Simulation summary

With LDA, we obtain for Rb3PTe4 (space group I-43m, no. 217) a calculated direct band gap of 0.629 eV. With vdW-DF3-opt2, we obtain for CrTiN (space group P4/nmm, no. 129) a DOS within ~0.2 eV of EF of 0.597 states/eV per atom. With PET-OMAD-S (machine-learned potential), we obtain for Au4Sc2YLaSi4 (space group C2/m, no. 12) a bulk modulus of 103 GPa. With r2SCAN, we obtain for ilmenite-type magnesium metagermanate (space group R-3, no. 148) (-0.5% uniaxial strain parallel to [0001]) a strain energy of 0.282 meV per atom and an axial stress under uniaxial loading (tensile positive) of -1.465 GPa. With optB88-vdW, we obtain for AlGaNP (space group P3m1, no. 156) a mean atomic volume of 15.7 Å^3/atom. Calculations on Ge7Sn9 (space group P3m1) with r2SCAN yield a formation energy from the elements of 0.06 eV/atom. Measurements on unstrained Cu4Pd (P42/m) find a volume of 12.44 Å³/atom (diffraction). Calculations on Cu4Pd (space group I4/m, no. 87) (+0.75% uniaxial strain parallel to [001]) with HSE06 yield a mean atomic volume of 12.7 Å^3/atom. With r2SCAN, we obtain for Cd2Fe3Si (space group R-3m) (+0.8% biaxial strain in the (0001) plane) a DOS within ~0.2 eV of EF of 0.509 states/eV per atom, an electron spin polarization in an energy window around EF of -40.38 %, a largest on-site spin moment of 2.679 μB, a strain energy of 0.981 meV per atom and a mean biaxial stress (tension positive) of 1.636 GPa. Calculations on Ag4NaBr5 (space group I4/mmm, no. 139) with r2SCAN+D3(BJ)-ATM yield a me* of 0.24 m0. With SevenNet-l3i5 (machine-learned potential), we obtain for AlNiRuNb (space group I-4m2, no. 119) a lowest optical phonon frequency at Γ (imaginary shown as negative) of 132.0 cm^-1. Calculations on NbMnFeSn (space group F-43m) with r2SCAN+SOC (remark: doubtful: the gap is so narrow that the bands may be inverted) yield a me* of 0.36 m0. With r2SCAN, we obtain for Mn3Nb2Sc (space group P4/mmm, no. 123) (remark: doubtful: the run may have ended in a false, metastable or unconverged electronic or spin state) a DOS within ~0.2 eV of EF of 0.685 states/eV per atom, an electron spin polarization in an energy window around EF of -63.94 % and a largest on-site spin moment of 2.787 μB. Calculations on aluminum monophosphide (space group P42/mnm, no. 136) ((100)-plane biaxial strain: +1.5%) with PBEsol yield a strain energy of 3.324 meV per atom and a mean biaxial stress (tension positive) of 1.774 GPa. Calculations on Fr4ZnP2 (space group R-3m) with r2SCAN yield a formation energy from the elements of -0.45 eV/atom. With HSE06, we obtain for CuAgAu2 (space group Cmmm, no. 65) a formation energy from the elements of -0.04 eV/atom. With r2SCAN+D3(BJ)-ATM, we obtain for MgTiAu2Si2 (space group P-6m2) a net magnetization of 0.04 μ_B/atom. With r2SCAN, we obtain for Pd2MgCa2 (space group Immm, no. 71) ((001)-plane biaxial strain: +0.8%) an a-axis lattice constant of 4.344 Å, a lattice parameter b of 5.952 Å, a lattice parameter c of 8.832 Å, a ρ of 4.614 g/cm³, a nearest-neighbor distance averaged over all atoms of 2.845 Å and a smallest first-neighbour distance of calcium of 3.087 Å. With MS1, we obtain for TiN2O6F2 (space group P-3) (remark: doubtful) a me* of 5.92 m0. With vdW-DF-cx, we obtain for Sr2OIBr (space group Ima2, no. 46) ((100)-plane biaxial strain: -1.5%) a calculated electronic band gap of 3.64 eV. With revTPSS, we obtain for GaTa2C MAX phase a calculated electronic band gap of 0.00 eV. With SCAN, we obtain for 2H-vanadium(IV) selenide (space group P63/mmc, no. 194) (remark: doubtful: it includes the strain energy of another functional's geometry) a formation energy from the elements of -0.80 eV/atom. With HSE06, we obtain for HfSc2N (space group Immm, no. 71) a formation energy from the elements of -0.98 eV/atom. With r2SCAN, we obtain for ordered Al0.25Ga0.75P (space group P3m1, no. 156) (+5.4% [0001]/[1-100] shear strain) a strain energy of 8.263 meV per atom and a σ_shear of 2.401 GPa. With PBEsol, we obtain for PdCaCl5 (space group C2/c, no. 15) (remark: without LO-TO splitting) a highest phonon wavenumber at q = 0 (without LO–TO splitting) of 368 cm^-1.